Calculated properties

r²SCAN predicts that the (0001) surface of Co [P6/mmm] (6.4 Å film) has a work function Φ of 4.81 eV. Experiment gives Co (hcp, P63/mmc) a work function of 5.1 eV ((0001) face, 300 K, photoemission).
SG4 gives the (001) surface of orthorhombic NiNbAs [Pnma] (14.4 Å film) a work function Φ of 3.91 eV.
HSE gives the (100) surface of tetragonal TaZr2Ge2 [P4/mbm] (3.5 Å film) a work function Φ of 4.00 eV.
HSE predicts that the (110) surface of cubic RhRuNbSc [F-43m] (8.9 Å film) has a work function Φ of 4.29 eV.
r²SCAN+SOC predicts that the (10-10) surface of SrLa2 [P-3m1] (9.8 Å film) has a work function Φ of 2.81 eV.
optB88-vdW predicts that the (10-10) surface of hexagonal Pd2Ca6Ge [P-62m] (6.7 Å film) has a work function Φ of 2.39 eV.
GGA-PBEsol gives the (110) surface of SrAu2Ge2 [P4/nmm] (8.9 Å film) a work function Φ of 3.95 eV.
GGA-PBEsol gives the (110) surface of tetragonal In4AgLa5 [P4/mmm] (10.4 Å film) a work function Φ of 2.88 eV.